Simulation summary

## Hf6Ni16Si7 (Fm-3m)
PBE results
formation energy: -0.78 eV per atom

## NaLiC2 (Imm2)
PET-OMAD-S (machine-learned potential) results
remark: without LO-TO splitting
highest zone-center phonon frequency: 1871 cm⁻¹

## MoWN2 (P3m1), +0.75% strain applied along the [0001] axis
PBE results
volume: 11.8 Å³ per atom

## Bi2NiSiO6 (R3)
MACE-MPA-0 (machine-learned potential) results
lowest optical phonon at the zone centre (negative if imaginary): 88.00 cm⁻¹

## Al2NiPt (Pmn2_1)
PBEsol results
volume: 13.6 Å³ per atom

## Pd (Fm-3m)
optB88-vdW results
bulk modulus: 174 GPa
experimental value: bulk modulus = 190.9 GPa (fcc)

## GdNaO2 (I4_1/amd)
PBE results
lowest optical phonon at the zone centre (negative if imaginary): 71.20 cm⁻¹

## Ag2FeAlF7 (Imma)
PBE+U results
volume: 13.5 Å³ per atom

## Hf3Si3N8 (P-6)
PBE results
mean electron effective mass: 0.53 electron masses

## monoclinic tungsten trioxide (P2_1/c), biaxially strained by -1.2% in the (100) plane
MACE-MPA-0 (machine-learned potential) results
volume: 14.1 Å³ per atom
experimental value: unstrained WO3 (P21/c): volume = 13.24 Å³/atom (diffraction)

## Na2HgGeO4 (Pmm2)
SCAN results
remark: doubtful: it includes the strain energy of another functional's geometry
formation energy: -1.29 eV per atom

## NbSSe (P-6m2)
PBE+D3(BJ) results
volume: 19.9 Å³ per atom

## Nb4Ta2C3 (C2/m), ordered C2/m structure with 50% unlike-atom pairs
LDA results
density of states within about 0.2 eV of the Fermi level: 0.340 states/eV per atom

## ZrSiO4 (zirconium silicate) (Cmmm), constrained to the ZrTiO4 lattice
PBE results
computed band gap: 1.26 eV
experimental value: unstrained ZrSiO4 (amorphous): band gap = 6.0 eV

## NbTaScYO8 (P2), -1.2% strain applied along the [001] axis
r2SCAN results
volume: 12.1 Å³ per atom

## TiSSe (P3m1)
vdW-DF2 results
density of states within about 0.2 eV of the Fermi level: 0.135 states/eV per atom

## LaLuAl2O6 (P-3m1)
r2SCAN results
hole mass (harmonic mean over directions): 1.775 m_e

## β-AlGaO3, biaxially strained by +1.2% in the (010) plane
PBE results
energy relative to the unstrained cell: 3.253 meV/atom
mean in-plane stress, positive in tension: 4.108 GPa

## BaGeCO (R3m)
PBEsol results
density: 5.033 g/cm³
mean distance to the nearest neighbour: 2.146 Å
lattice constant a: 3.680 Å
lattice constant c: 20.08 Å
mean distance from the Ba site to its 4 nearest neighbours: 2.656 Å

## MoO3 (molybdenum trioxide), two-dimensional (2D) nanosheet
PBEsol results
electron affinity: 6.82 eV

## HfZrTiSe6 (P3m1)
MACE-MPA-0 (machine-learned potential) results
bulk modulus: 85 GPa

## CoMnO2 (I4_1/amd)
PW91 results
density of states within about 0.2 eV of the Fermi level: 1.067 states/eV per atom
spin polarisation near the Fermi level: -40.95 %
largest spin moment on one atom: 3.900 μB

## Sn2PdAu (P-31m)
PBE results
remark: without LO-TO splitting
highest zone-center phonon frequency: 180 cm⁻¹

## W3CsO9 (P6/mmm), -1% strain applied along the [0001] axis
PBEsol results
computed band gap: 0.00 eV

## Sc2AlBiO6 (R3), R3 order with 88% unlike pairs
MACE-MPA-0+D3(BJ) (machine-learned potential) results
energy relative to the R3 order with 100% unlike pairs: -15.91 meV/atom

## Zr2PbCaO6 (P4/mmm)
SevenNet-l3i5 (machine-learned potential) results
formation energy: -2.72 eV per atom

## Te (tellurium) (Pm-3m), external pressure of 3 GPa
PBEsol results
density of states within about 0.2 eV of the Fermi level: 0.548 states/eV per atom

## In2PAs (P-4m2)
GW (G₀W₀@PBE) results
computed smallest direct gap: 0.777 eV

## Al2GaIn3As6 (P3m1)
PBEsol results
formation energy: -0.27 eV per atom

## TaTi3Si4 (Pmmm), +1.6% biaxial strain in the (001) plane
PBE results
density of states within about 0.2 eV of the Fermi level: 0.635 states/eV per atom
energy relative to the unstrained cell: 3.214 meV/atom
mean in-plane stress, positive in tension: 2.419 GPa

## MgSnS2 (P4/nmm)
rVV10 results
computed smallest direct gap: 1.042 eV

## Al2InP2As (P3m1)
MS2 results
formation energy: -0.52 eV per atom